First-principles data

Measurements on KTaO3 (Pm-3m) find a C44 of 99 GPa (cubic perovskite, single crystal, Brillouin scattering). Within r2SCAN+D4, KTaO3 (Pm-3m) is found to have an elastic modulus C33 of 468 GPa, an elastic modulus C44 of 108 GPa and an elastic modulus C66 of 108 GPa.

In the lab, NaFeO2 (Pna21) shows an ordered moment of 4.2 μB (β, for Fe, 290 K). Within PBE+U, beta-sodium ferrite is found to have a Fe spin magnetic moment m_s of 3.59 μ_B.

Tl2Hg3S4 (C2/c) was studied in r2SCAN, corrected for spin-orbit coupling, where its heat of formation equals -0.3 eV/atom.

Within BEEF-vdW, LaPdBi (F-43m) is found to have a bulk modulus B of 64 GPa.

In the lab, NaSbS2 (alloy, Fm-3m) shows a smallest direct gap of 2.0 eV (film, optical absorption). alpha-sodium antimony disulfide (on the r2SCAN structure) was studied in evGW0, where its calculated smallest valence-to-conduction band separation at the same k-point equals 2.10 eV.

Measurements on TiS3 (P21/m) find a = 4.973, b = 3.405, c = 8.815 Å (powder XRD at room temperature, on the paper's own axes). Within r²SCAN, TiS3 (P21/m) is found to have a lattice parameter a of 5.035 Å, a cell length b of 3.414 Å, a unit-cell edge length c of 9.043 Å and a lattice angle β of 97.44 deg.

Within vdW-DF-cx, langasite-type catangasite is found to have a heat of formation of -2.8 eV/atom.

Co4Nb2O9 (P-3c1) was studied in PBE+U (remark: in its own antiferromagnetic order), where its magnetic moment equals 0.0 μ_B/atom.